Within r2SCAN+rVV10, a v_Al[0] center in tetragonal TiMn₂Al in P4/mmm (supercell of 32 atoms) (remark: doubtful) is found to have a density of states within about 0.4 eV of the Fermi level of 0.624 states/eV per atom, a spin polarisation near the Fermi level of -34.74 %, a net spin moment of the cell of 29.93 μB and a largest spin moment on one atom of 2.810 μB. A Zn_Mg center in cubic Mg₄Rh₇As₆ in Im-3m (1 of 8 replaced) was studied in vdW-DF3-opt2, where its substitution energy equals 1.22 eV. Within DFT (PBEsol), a C_N center (next to 5 Hf and 1 Ti) in monoclinic Hf₂TiN₂ in C2/m (1 of 12 replaced) is found to have a density of states within about 0.4 eV of the Fermi level of 0.453 states/eV per atom. Within mBEEF, rhombohedral InSb₃SeTe₅ in R3m is found to have a density of states within about 0.4 eV of the Fermi level of 0.139 states/eV per atom. monoclinic Co₅Ag₃ in P2/m was studied in DFT (r2SCAN), where its density of states within about 0.4 eV of the Fermi level equals 0.737 states/eV per atom, its spin polarisation near the Fermi level equals -65.75 % and its largest spin moment on one atom equals 1.950 μB. Within DFT (PBEsol), a (10-10) slab of YbZnPb (approx. thickness 8 Å, Hg instead of the outermost Zn) is found to have a work function of 4.44 eV. A neutral S vacancy (4-fold site) in CoVS3 in P21/m (30-atom cell) was studied in r2SCAN+rVV10 (remark: doubtful), where its density of states within about 0.4 eV of the Fermi level equals 0.400 states/eV per atom, its spin polarisation near the Fermi level equals 48.81 %, its net spin moment of the cell equals 11.99 μB and its largest spin moment on one atom equals 1.552 μB. Within mBEEF, a two-dimensional crystal of orthorhombic tungsten(IV) telluride (thickness of 2 layers) is found to have a work function of 4.74 eV. As measured, WTe2 (Pmn21) has a work function of 4.9 eV ((001) face, laser ARPES). tetragonal Zr₂Ta₂Rh in I4/mmm was studied in DFT (PBEsol), where its energy of formation equals -0.32 eV per atom. Within DD-RSH-CAM+SOC, Se substituting for S (3-fold site) in LaCuS2 in P21/c (1 in 16) is found to have a calculated widest gap near the Fermi level of 2.365 eV and a calculated gap between filled and empty levels of 2.365 eV. Within hybrid DFT (HSE06), hexagonal Hf₅TiN₆ in P-6m2 is found to have a density of states within about 0.4 eV of the Fermi level of 0.194 states/eV per atom. Within SCAN+rVV10, a sheet of Ni2Al2Se5 in P-3m1 (1 layer) (remark: not the ground state; doubtful: it includes the strain energy of another functional's geometry) is found to have an energy of formation of -0.56 eV per atom.